Calculated properties

Task: estimate the DFT (PBEsol) result for monoclinic Bi3SbIn4O12 (Pm).
Answer: theoretical band gap 2.18 eV

Q: What does HISS give for tetragonal YLuPBiO8 (I-4m2)?
A: The theoretical band gap is 3.82 eV.

Q: What does HSE06 hybrid DFT give for tetragonal CuNa4KO2Se (P4/mmm)?
A: The theoretical band gap is 2.84 eV.

Experiment gives SiAs (C2/m) a band gap of 1.45 eV (powder, diffuse reflectance).
Task: estimate the rev-vdW-DF2 result for monoclinic SiAs.
Answer: theoretical band gap 0.89 eV

Task: estimate the HSE06 hybrid DFT result for monoclinic Ba2N2F (C2/c) ((001) plane strained biaxially by +2%, remaining dimensions unchanged) (remark: doubtful: a missing or small moment may come from starting with too little spin, or none).
Answer: theoretical band gap 0.00 eV

Task: estimate the HSE06 hybrid DFT result for tetragonal NbInO4 (I4_1md).
Answer: theoretical band gap 3.75 eV

Task: estimate the DFT-LDA result for HfSnSe4 (C2/m).
Answer: theoretical band gap 0.28 eV

Task: estimate the DFT (PBEsol) result for Sn4Se3Te (R-3m) (+1.5% biaxial strain in the (0001) plane, other dimensions held).
Answer: theoretical band gap 0.00 eV